We ran LDA on the (100) surface of TiSnO4 (space group I-4m2) (7.6 Å film) and found that its ionization potential is 7.40 eV.
When the (010) face of baddeleyite-type hafnium oxide (7.8 Å thick film) is calculated with PBE (remark: doubtful: the cell's symmetry or starting geometry may have kept it from a lower structure), the ionization potential is 3.79 eV.
When a sheet of 1T-SnSSe (1-layer slab) is calculated with HSE06 (remark: doubtful), the ionization potential is 6.52 eV.
In experiments on SiO2 (amorphous), the ionisation energy is 9.4 eV. We ran HSE06 on the (100) face of low cristobalite (silica) (12.7 Å thick film) and found that its ionization potential is 8.35 eV.
When the (010) face of zirconium germanate (space group Cmmm, #65) (13.5 Å thick film) is calculated with r²SCAN, the ionization potential is 7.66 eV.
Experimentally, the (110) surface of InP (F-43m) has an ionisation energy of 5.85 eV ((110) face, photoemission). We ran RPBE+D3(BJ) on the (110) face of indium phosphide (6.3 Å thick film) and found that its ionization potential is 5.27 eV.
We ran PBE on the (100) face of Al$_5$As$_2$Sb$_3$ (space group I$\bar{4}$m2, #119) (4.2 Å thick film) and found that its ionization potential is 5.03 eV.
Experiment gives GaSe (P-6m2) an ionisation energy of 5.4 eV (ultraviolet photoemission in ultrahigh vacuum). When a sheet of β-gallium selenide (space group P6$_3$/mmc, #194) (2L) is calculated with HSE06@PBE, the ionization potential is 5.86 eV.